DFT results

low cristobalite (SiO2), neutral interstitial H atom, 24-atom cell by GGA-PBE => net spin moment of the cell 1 μB, largest spin moment on one atom 0.262 μB
Al2NP (P3m1), neutral P on the Al site (4-fold site), 36-atom cell, from the pure elements by GGA-PBE => formation energy 2.48 eV
Ge23AsSi8 (P3m1) by GGA-PBEsol => lattice constant a 7.963 Å, lattice constant c 12.93 Å
ε-Ti2N(001) surface, 4.5 Å film by GGA-PBE => work function 3.22 eV
InGaS2 (R3m), sheet, 4 layers by PBE+D3(BJ) => mean electron effective mass 0.21 m_e
CrSi2-type TaGe2(0001) surface, 4.5 Å film by r²SCAN => density of states within about 0.2 eV of the Fermi level 0.577 states/eV per atom
ThReB4 (Cmmm) by GGA-PBEsol => formation energy -0.59 eV/atom
LaNbO4 (I41/a), Sn substituting for Nb, 1 in 4 by GGA-PBE => substitution energy 6.59 eV
NaCl-type YBi(110) surface, 6.6 Å film by vdW-DF-cx => work function 3.56 eV
diamond cubic Si(110) surface, 15.4 Å film, hydrogen-capped by GGA-PBEsol => distance between the film's outermost nuclei other than H 13.43 Å, shortest distance between two atoms other than H 2.345 Å
MnZn4Se5 (Cm), In substituting for Zn (site 1 of 4), 1 in 12 by r²SCAN (remark: doubtful: the moment doesn't fit the electron count, so bands are partly filled on this k-mesh) => net spin moment of the cell 14.12 μB, largest spin moment on one atom 4.293 μB
AlCu (P-6m2) by GGA-PBEsol => density of states within about 0.2 eV of the Fermi level 0.242 states/eV per atom, mean Fermi velocity 8.289 10⁵ m/s
GaInO3 (Cm) by AM05 (remark: doubtful: this method may have relaxed the cell to another structure than the given one) => volume 12.1 Å³/atom; vs observed: GaInO3 (P63/mmc): volume = 11.42 Å³/atom (diffraction)
h-MgO (P63/mmc), neutral O vacancy, 32-atom cell, O-rich by GGA-PBE => formation energy 6.34 eV
AsSb3STe2Se3 (Cm), Ti replacing Sb (next to 2 S, 2 Se and 1 Te), 1 in 9 by r²SCAN => net spin moment of the cell 1 μB, largest spin moment on one atom 0.747 μB
hexagonal TaB2, Nb replacing Ta, under +0.75% of biaxial strain in the (0001) plane, 1 in 8 by PET-MAD-S 1.6 (machine-learned potential) => substitution energy -0.23 eV
InAlTe2 (P-6m2) by r2SCAN+D3(BJ) => hole mass (harmonic mean over directions) 0.315 m_e, shear modulus (Hill average) 14.18 GPa, Young's modulus (Hill average) 35.38 GPa, elastic constant C11 65.36 GPa, elastic constant C12 19.28 GPa, elastic constant C13 8.33 GPa
ordered GaSe0.75S0.25 (Pm), As replacing Se (site 3 of 3), 1 in 12 by PBE+D4 (remark: doubtful) => net spin moment of the cell 0.287 μB, largest spin moment on one atom 0.037 μB
InGa2B3N3P3 (P31m) by GGA-PBE => bulk modulus 146 GPa
TaWS2Se2 (P3m1), neutral Ta vacancy, 24-atom cell, from the pure elements by r2SCAN+rVV10 => formation energy 4.57 eV
PdNi4(10-11) surface (R-3m), 8.9 Å film by r²SCAN => net magnetic moment 0.71 μB/atom
LiCrRu2(110) surface (Fm-3m), 10.3 Å film by DFT-LDA (remark: doubtful) => work function 4.08 eV
Si3C (P-4m2), under +1.2% of biaxial strain in the (001) plane by GGA-PBEsol => lattice constant a 3.454 Å, lattice constant c 4.962 Å
CrTiCN (P4/mmm) by GGA-PBE (remark: not the ground state) => net magnetic moment 0.56 μB/atom